Calculated properties

AgAuGa2Te4 (space group P1) by HSE (remark: doubtful: it relaxed to a cell whose proportions differ from the given one's by over 8%) -> calculated band gap 1.3 eV
AlSbTeZn (space group R3m) by HSE -> calculated band gap 2.0 eV
boron monoselenide (space group R-3m) by DSH -> calculated band gap 2.9 eV
AlOPS3 (space group P1) by B3PW91 -> calculated band gap 4.6 eV
ordered Zr0.5Ti0.5C (space group Pmmn) by GGA-PBEsol -> calculated band gap 0.0 eV
AlMg4 (space group Immm) by BEEF-vdW -> calculated band gap 0.0 eV
AlCY2Zn (space group P4/mmm) by HSE -> calculated band gap 0.0 eV
NaBaSeF (space group P4/nmm) by QSGW -> calculated band gap 5.3 eV
CuSr2Zn (space group R3m), +2.4% [11-20] uniaxial strain by vdW-DF3-opt2 -> calculated band gap 0.0 eV
CsRbK2I4 (space group P2/m), at 2 GPa by WC -> calculated band gap 4.0 eV
2H-aluminum nitride, -2% [0001] uniaxial strain by MGGAC -> calculated band gap 5.4 eV [measured: unstrained AlN (2H, P63mc): band gap = 6.2 eV (300 K)]
gallium niobate (space group F-43m), -0.75% [110] uniaxial strain by r²SCAN -> calculated band gap 5.6 eV
BaCa2LaPt (space group P4/mmm) by GGA-PBEsol -> calculated band gap 0.0 eV
Pt8Pd2ZnHg (space group I4/mmm) by HSE -> calculated band gap 0.0 eV
Ir2SeSF2 (space group Pm) by HSE06+D3 -> calculated band gap 2.4 eV
GeVZn (space group P4/nmm) by BLYP -> calculated band gap 0.0 eV
AgGa4InS4Se4 (space group P-42m) by HSE -> calculated band gap 1.3 eV
AlB2-type ScZn2, ε_biax = -2% in the (0001) plane by HSE -> calculated band gap 0.0 eV
L12 Rh3V, +1.2% [001] uniaxial strain by HSE -> calculated band gap 0.0 eV
Au4ScZr3 (space group I4mm) by HSE -> calculated band gap 0.0 eV
ordered Ga0.5Al0.5N (space group Cm), +1.5% [100] uniaxial strain by HSE -> calculated band gap 4.2 eV
ordered W0.25Mo0.75Se2 (space group P-6m2), +0.75% [11-20] uniaxial strain by r2SCANh -> calculated band gap 1.4 eV
CuAu-ordered InGaP2 (space group P-4m2), +1% uniaxial strain along [001] by TASK -> calculated band gap 2.0 eV [measured: unstrained InGaP2 (phase not stated): band gap = 1.8 eV]
Ta (space group Im-3m), -1% uniaxial strain along [001] by HISS+SOC -> calculated band gap 0.0 eV [measured: unstrained Ta (Im-3m): band gap = 0 eV (a metal, no gap)]
KZn2AlS4 (space group I-42m) by HSE -> calculated band gap 2.9 eV
AuNaPbSe2 (space group P2/c) by HSE -> calculated band gap 1.4 eV
ordered Ge0.5Si0.5C (space group R3m), at 20 gigapascals by HSE -> calculated band gap 0.9 eV
ordered AlAs0.5Sb0.5 (space group Pmn2_1) by HSE -> calculated band gap 1.4 eV
Nb4Si4TaTi (space group P4/m), ε_biax = +1% in the (001) plane by HSE03 -> calculated band gap 0.0 eV
AgSrTe3Y (space group Cmcm), using the BaYAgTe3 cell parameters by HSE -> calculated band gap 1.5 eV
cubic antiperovskite Ba3NSn by DFT-LDA -> calculated band gap 0.0 eV
indium vanadate (space group P2/c), using the InTaO4 cell parameters by DD-r2SCANH -> calculated band gap 3.1 eV